Computed values

Crystal  Symmetry  Case  Functional  Result  measured
Fe3Sn  Fm-3m, No. 225  -  DFT-PBEsol  magnetization M 1.53 μ_B/atom  Fe3Sn (P63/mmc): saturation moment per atom 1.7 μB (single crystal, 2 K, SQUID magnetometry)
germanium (Ge)  -  (111) surface, 9.8 Å thick hydrogen-passivated film  DFT-PBEsol  nucleus-to-nucleus film thickness excluding hydrogen atoms 7.279 Å; shortest distance between non-H atoms 2.449 Å  -
SnSi5Ge6  Pm, No. 6  Sb(Ge) (site 1 of 6), substituted fraction x = 1/12  DFT-r2SCAN  a-axis length 6.999 Å; b-axis lattice constant 4.025 Å; c 9.759 Å; mean dopant–neighbour distance over the 4 closest atoms 2.609 Å; per-atom volume change ΔV/V0 2.225 %  -
YGaAl4N6  Cm, No. 8  neutral Va(N) (site 1 of 6), supercell of 36 atoms  DFT-r2SCAN  total magnetic moment per cell 1 μB; maximum site-projected spin moment 0.168 μB  -